We ran rVV10 on C16H4Br4N4 in P-1 and found that its volume is 13.3 Å³ per atom.
When CoNi3 in P63/mmc (under biaxial strain of +1.2% in the (0001) plane) is calculated with r2SCAN, the volume is 10.8 Å³ per atom.
We ran PET-OMat-S (machine-learned potential) on Au4Ga3Sb in I4/mmm and found that its volume is 21.1 Å³ per atom.
When Cu2HgS2SeSiTe in Cm is calculated with r2SCAN, the volume is 22.2 Å³ per atom.
We ran PBEsol on MgPb3Sn2Se6 in P3m1 (+2% uniaxial strain along [11-20]) and found that its volume is 26.6 Å³ per atom.
We ran PBEsol on Au2Ba3OSr in C2/m (+1% strain applied along the [010] axis) (remark: doubtful: it relaxed to a cell whose proportions differ from the given one's by over 8%) and found that its volume is 31.2 Å³ per atom.
When MgSbSr in I4/mmm is calculated with MACE-MPA-0 (machine-learned potential), the volume is 30.4 Å³ per atom.
We ran r2SCAN on Bi2O3 in P31c (-3.6% biaxial strain in the (0001) plane) and found that its volume is 15.0 Å³ per atom. Measurements on unstrained Bi2O3 (P-421c) find a volume of 16.91 Å³/atom (diffraction).
When MoCu5 in Cmmm is calculated with PET-OMat-S (machine-learned potential), the volume is 12.6 Å³ per atom.
We ran r2SCAN+SOC on Re7V2 in P-3m1 (under biaxial strain of -2.4% in the (0001) plane) and found that its volume is 14.0 Å³ per atom.
When Cr7Ga in I4/mmm is calculated with r2SCAN (remark: doubtful), the volume is 13.2 Å³ per atom.
We ran N12 on AlCu2Se4Tl in I-42m and found that its volume is 23.3 Å³ per atom.
We ran PET-MAD-S 1.6 (machine-learned potential) on O6ScSr2Ta in P4/mmm (+1% strain applied along the [001] axis) and found that its volume is 13.4 Å³ per atom.
We ran r2SCAN on YBa2Au3O6 in P4/mmm and found that its volume is 17.6 Å³ per atom.
When Co5NiS8 in F-43m is calculated with r2SCAN, the volume is 14.3 Å³ per atom.
When Ga3In5SSe7 in P3m1 (under biaxial strain of +0.8% in the (0001) plane) is calculated with rev-vdW-DF2, the volume is 27.9 Å³ per atom.